Computed values

* orthorhombic Cd5Hg3Pd5S3 (space group Pmmm): r²SCAN+rVV10 formation enthalpy -0.4 eV/atom
* SrCuAsF7 (space group Pc): r2SCAN crystal density 4.28 g/cm³, formation energy ΔE_cp relative to the most competing phases 25 meV atom⁻¹, energy of cohesion 4.19 eV/atom
* monoclinic O5Pb2Zr (space group P21/c): r²SCAN+rVV10 V/N 14 Å³/atom
* tetragonal Cr2InSnTi4(112) surface (space group P-4m2): r2SCAN electron work function 4.2 eV
* cubic MgPtTe (space group F-43m): r²SCAN+rVV10 shear modulus of elasticity 29 GPa, E-modulus 79 GPa
* BiAuHfTe4 (space group Cc): r²SCAN+rVV10 crystal density 8.11 g/cm³, formation energy ΔE_cp relative to the most competing phases 73 meV atom⁻¹, energy of cohesion 3.75 eV/atom
* tetragonal GeMn6Si (space group P4/mmm): r2SCAN bulk modulus B 139 GPa
* Sm4EuNi3C (space group Pmmm): r2SCAN crystal density 7.20 g/cm³, formation energy ΔE_cp relative to the most competing phases 106 meV atom⁻¹, total density of states (TDOS) at E_F 0.59 per eV per atom
* Sc2GeS5 (space group Pmm2): r²SCAN+rVV10 crystal density 3.14 g/cm³, formation energy ΔE_cp relative to the most competing phases 28 meV atom⁻¹, energy of cohesion 4.99 eV/atom
* orthorhombic BiF7Ga2O (space group Imm2): r2SCAN magnetization M 0.0 μ_B/atom
* monoclinic C2HfN5Sc (space group C2): r²SCAN+rVV10 magnetization M 0.0 μ_B/atom
* rhombohedral Hf2N4V (space group R3m): r2SCAN (remark: the magnetic order is undecided) magnetization M 0.1 μ_B/atom
* hexagonal Ni5Si3 (space group P63/mcm): r2SCAN shear modulus of elasticity 66 GPa, E-modulus 176 GPa [measured: Ni5Si3 (phase not stated): Young's modulus 176.58 GPa]
* hexagonal Bi3Ca3Y2 (space group P63/mcm): r²SCAN+rVV10 magnetization M 0.0 μ_B/atom
* In2CrTe6 (space group C2/m): r²SCAN+rVV10 formation enthalpy -0.2 eV/atom
* SrSnN2 (space group R-3m): r2SCAN shear modulus of elasticity 80 GPa, E-modulus 202 GPa
* AlO(NO3) (space group F-43m), (100) surface: r2SCAN IP 7.5 eV
* rhombohedral NiPt (space group R-3m): r2SCAN maximum magnetic moment on an individual atom 1.02 μB, saturation magnetization 0.50 T, abs(P(E_F)) 41 %, energy of the lowest non-ferromagnetic order relative to the ferromagnetic state 115 meV per magnetic atom [measured: Ni0.5Pt0.5 (alloy, Fm-3m): ordered moment 0.28 μB (for Ni, magnetic diffuse neutron scattering); NiPt (disordered, Fm-3m): saturation moment per atom 0.25 μB (disordered, vibrating sample magnetometer)]
* monoclinic BiCaO5P (space group P21/c): r²SCAN+rVV10 formation enthalpy -2.5 eV/atom
* monoclinic AcAs5W2 (space group P21), without spin polarization: r²SCAN+rVV10 V/N 22 Å³/atom
* triclinic CCu9F6O32Si12 (space group P-1): r²SCAN+U+rVV10 formation enthalpy -2.4 eV/atom
* rhombohedral Al2Fe2GeMgO12V2 (space group R3), start: HSE06: spin-polarised G0W0@HSE06 (with r²SCAN+U's spin-orbit coupling added) E_g (HSE06+G0W0+SOC) 2.16 eV, CBM spin splitting (G0W0+SOC, HSE06 starting point) 1.95 eV, energy of the lowest unoccupied d state above the CBM (G0W0 on HSE06, with SOC) 0.00 eV
* orthorhombic BaS5V2(110) surface (space group Pmmn): r²SCAN+rVV10 surface energy 0.5 J/m²
* orthorhombic GaLaO6W (space group Pna21): r2SCAN formation enthalpy -2.7 eV/atom